formula & space group & case & observed & functional & average volume per atom [Å³ per atom] \\
\hline
coesite (SiO2) & C2/c & +1.5% biaxial strain in the (001) plane & unstrained SiO2 (C2/c): volume = 11.39 Å³/atom (diffraction) & BKS (force field) & 12 \\
InAlO3 & R3m & - & - & SevenNet-0+D3(BJ) (machine-learned potential) & 12 \\
NiGe2 & Cmce & biaxial ε∥ = +2%, (001) plane & - & SevenNet-0 (machine-learned potential) & 16 \\
delafossite CuAlO2 & R-3m & - & volume = 10.04 Å³/atom (diffraction) & rigid-ion Morse (force field) & 10 \\
CaSrHfSnO6 & Pmmm & - & - & MACE-MPA-0 (machine-learned potential) & 14 \\
Ag2CuIn & Pmm2 & - & - & DFT-PBE & 18 \\
SnHf3O8 & P3m1 & biaxial ε∥ = +1.5%, (0001) plane & - & CHGNet 0.3.0+D3(BJ) (machine-learned potential) & 30 \\
GaP & P63/mmc & - & GaP (F-43m): volume = 20.24 Å³/atom (diffraction) & rev-vdW-DF2 & 25 \\
BiPS4 & Cmcm & - & BiPS4 (Ibca): volume = 24.13 Å³/atom (diffraction) & DFT (r2SCAN) & 26 \\
WMoS4 & R3m & +1.5% uniaxial strain along [1-100] & - & PBE+D3(BJ) & 17 \\
GaSb & - & biaxial ε∥ = +3%, (001) plane & - & DFT-PBE & 31 \\
ZrPtSi & P4222 & - & ZrPtSi (Pnma): volume = 16.17 Å³/atom (295 K, diffraction) & PET-OMAD-S (machine-learned potential) & 19 \\
SnSi7 & R3m & biaxial ε∥ = +2%, (0001) plane & - & DFT-PBE & 23 \\
Ga7P4As3 & R3m & - & - & DFT (LDA) & 21 \\
TaNbN2 & P4/mmm & - & - & MACE-MPA-0 (machine-learned potential) & 11 \\
GeSc2Te4 & R3m & - & - & rVV10 & 30 \\